{"formula": "Ba2OTe", "sg": "R-3m", "case": "-0.75% biaxial strain in the (11-20) plane", "xc": "GGA-PBE", "atomic volume [Å3/atom]": 31.1, "experimental value": "unstrained Ba2OTe (P4/nmm): volume = 31.49 Å³/atom (200 K, diffraction)"}
{"formula": "AlB₃N₄", "sg": "Imm2", "xc": "PBE+D3(BJ)", "atomic volume [Å3/atom]": 9.9}
{"formula": "ordered TiNiGe₀.₅Si₁.₅", "sg": "Pm", "case": "+2% uniaxial strain along [100]", "xc": "MACE-MPA-0 (machine-learned potential)", "atomic volume [Å3/atom]": 14.0}
{"formula": "AlNa₃P₂", "sg": "C2/c", "xc": "GGA-PBEsol", "remark": "doubtful: it relaxed to a cell whose proportions differ from the given one's by over 8%", "atomic volume [Å3/atom]": 22.1, "experimental value": "AlNa3P2 (Ibam): volume = 22.63 Å³/atom (diffraction)"}
{"formula": "AlAs₃GaIn", "sg": "P3m1", "case": "-4.5% biaxial strain in the (0001) plane", "xc": "MACE-MPA-0 (machine-learned potential)", "atomic volume [Å3/atom]": 24.0}
{"formula": "orthorhombic barium metagermanate", "xc": "WC", "atomic volume [Å3/atom]": 16.8}
{"formula": "LiPdGa2", "sg": "Fm-3m", "case": "at 10 GPa", "xc": "LDA", "atomic volume [Å3/atom]": 12.7, "experimental value": "LiPdGa2 (Fm-3m) at ambient pressure: volume = 13.87 Å³/atom (diffraction)"}
{"formula": "BaCuFeO₅Y", "sg": "P4mm", "case": "+3% uniaxial strain along [001]", "xc": "LDA", "atomic volume [Å3/atom]": 12.2}
{"formula": "ordered ScIn₀.₅Ga₀.₅O₃", "sg": "R3", "case": "R3 order with 62% unlike pairs", "xc": "MACE-MPA-0 (machine-learned potential)", "atomic volume [Å3/atom]": 11.8}
{"formula": "InGaNSb", "sg": "R3m", "case": "-1% biaxial strain in the (0001) plane", "xc": "GGA-PBE", "atomic volume [Å3/atom]": 22.1}
{"formula": "Al₂InN₃", "sg": "P3m1", "xc": "GGA-PBE", "atomic volume [Å3/atom]": 12.4}
{"formula": "ordered In₀.₅Ga₀.₂₅Al₀.₂₅P", "sg": "R3m", "xc": "GFN1-xTB (tight binding)", "atomic volume [Å3/atom]": 23.9}
{"formula": "ordered PbHf₀.₅Ti₀.₅O₃", "sg": "P2₁/c", "xc": "GGA-PBEsol", "atomic volume [Å3/atom]": 12.9}
{"formula": "CuSe (cupric selenide)", "sg": "F-43m", "xc": "rev-vdW-DF2", "atomic volume [Å3/atom]": 20.5, "experimental value": "CuSe (P63/mmc): volume = 19.31 Å³/atom (diffraction)"}
{"formula": "ordered Ge₀.₂Si₀.₈C", "sg": "I-4", "xc": "MACE-MPA-0 (machine-learned potential)", "atomic volume [Å3/atom]": 10.9}
{"formula": "CoGe₃Pd₂Ti₃", "sg": "Amm2", "xc": "MACE-MPA-0 (machine-learned potential)", "atomic volume [Å3/atom]": 15.1}
{"formula": "KNaH2Te2", "sg": "Pm", "case": "+1.2% uniaxial strain along [010]", "xc": "WC", "atomic volume [Å3/atom]": 26.2}
{"formula": "ScGa2AlO6", "sg": "P4/mmm", "case": "at 9 GPa", "xc": "MACE-MPA-0 (machine-learned potential)", "atomic volume [Å3/atom]": 11.2}
{"formula": "Al₇Ni₂Y₃", "sg": "R-3m", "xc": "GGA-PBE", "atomic volume [Å3/atom]": 18.1}
{"formula": "MnCl2", "sg": "P-3m1", "xc": "rev-vdW-DF2", "remark": "not the ground state", "atomic volume [Å3/atom]": 22.3}
{"formula": "ordered Si₀.₅Ge₀.₅", "sg": "Ama2", "case": "+1% uniaxial strain along [010]", "xc": "GGA-PBE", "atomic volume [Å3/atom]": 22.6}
{"formula": "CHf₂N", "sg": "C2", "case": "+1.5% biaxial strain in the (001) plane", "xc": "PET-OMAD-S (machine-learned potential)", "atomic volume [Å3/atom]": 12.0}
{"formula": "rock-salt LaP", "sg": "Fm-3m", "case": "-3% biaxial strain in the (001) plane", "xc": "GGA-PBE", "atomic volume [Å3/atom]": 26.3, "experimental value": "unstrained LaP (Fm-3m): volume = 27.18 Å³/atom (diffraction)"}
{"formula": "Co₂GaNb₃", "sg": "Fd-3m", "xc": "GGA-PBE", "atomic volume [Å3/atom]": 15.0}
{"formula": "Bi₃GaIn₃Sb", "sg": "Pmm2", "case": "-0.5% uniaxial strain along [100]", "xc": "PET-OMat-S (machine-learned potential)", "atomic volume [Å3/atom]": 29.8}
{"formula": "ordered Cd₀.₂₅Zn₀.₇₅Se", "sg": "Pm", "xc": "GGA-PBEsol", "atomic volume [Å3/atom]": 23.7}
{"formula": "Sc2BiAlO6", "sg": "R3", "xc": "r²SCAN", "atomic volume [Å3/atom]": 11.6}
{"formula": "BiI₆InK₂", "sg": "Fm-3m", "xc": "PET-OMAD-S (machine-learned potential)", "atomic volume [Å3/atom]": 46.4}
{"formula": "Ag5In3Sb4", "sg": "Pmm2", "xc": "GGA-PBEsol", "atomic volume [Å3/atom]": 22.7}
{"formula": "Co₂Mn₃Ni₇", "sg": "P2/m", "case": "+0.8% biaxial strain in the (001) plane", "xc": "GGA-PBEsol", "atomic volume [Å3/atom]": 10.7}
{"formula": "BaS (barium monosulfide)", "sg": "P6₃/mmc", "case": "+2.4% uniaxial strain along [1-100]", "xc": "PET-OMat-S (machine-learned potential)", "atomic volume [Å3/atom]": 34.2, "experimental value": "unstrained BaS (Fm-3m): volume = 32.58 Å³/atom (diffraction)"}
{"formula": "zinc-blende CrSb", "sg": "F-43m", "xc": "PET-OMat-S (machine-learned potential)", "atomic volume [Å3/atom]": 28.8, "experimental value": "CrSb (P63/mmc): volume = 19.88 Å³/atom (diffraction)"}